According to vdW-DF2, Ba$_2$BiCd$_6$Sb (space group Amm2, #38) has a volume of 35 Å³/atom.

At the DFT-PBEsol level, GeIn$_2$STe$_2$ (space group Fmm2, #42) shows a density of states within about 0.4 eV of the Fermi level of 0.394 states/eV per atom.

At the DFT-HSE06 level, GdOSn (space group P4/nmm, #129) (remark: without LO-TO splitting) shows a top optical phonon of 490 cm-1.

At the DFT-r2SCAN level, BiCs$_2$F$_5$O (space group I4mm, #107) shows a lowest optical phonon at the zone centre (negative if imaginary) of 40.68 cm⁻¹, a mean electronic relative permittivity of 2.221, a long-wavelength refractive index (mean over directions) of 1.490 and a birefringence (extraordinary less ordinary index) of 0.034.

According to DFT-PBEsol, lanthanum orthotantalate (LaTaO$_4$) (space group I4$_1$/a, #88) has a volume of 14 Å³/atom. In the lab, LaTaO4 (Cmc21) shows a volume of 13.72 Å³/atom (diffraction).

At the PBE0 level, CdMg$_2$Te$_4$Zn (space group P-4m2, #115) (under 6 GPa) shows a calculated band gap of 3.5 eV.

According to DFT-PBEsol, L12 MnPt$_3$ (space group Pm-3m, #221) has a lowest optical phonon at the zone centre (negative if imaginary) of 124.2 cm⁻¹.

At the SCAN level, As$_2$In$_4$PSb (space group I-4, #82) (remark: doubtful: it includes the strain energy of another functional's geometry) shows an energy of formation of -0.3 eV/atom.

At the DFT-PBEsol level, Zr4CdGa (space group I422) (+2% uniaxial strain along [110]) shows a volume of 21 Å³/atom.

At the r2SCAN+D3(BJ)-ATM level, Ba$_3$Cu$_2$O$_5$S$_2$Sc$_2$ (space group I4/mmm, #139) shows a hole mass (harmonic mean over directions) of 1.244 m_e.

At the DFT-r2SCAN level, As$_2$Mg$_4$PRb (space group P4/mmm, #123) shows a volume of 25 Å³/atom.

According to DFT-r2SCAN, CoCuRhTa (space group F-43m, #216) has a lattice constant a of 5.961 Å, a density of 12.74 g/cm³ and a mean distance to the nearest neighbour of 2.581 Å.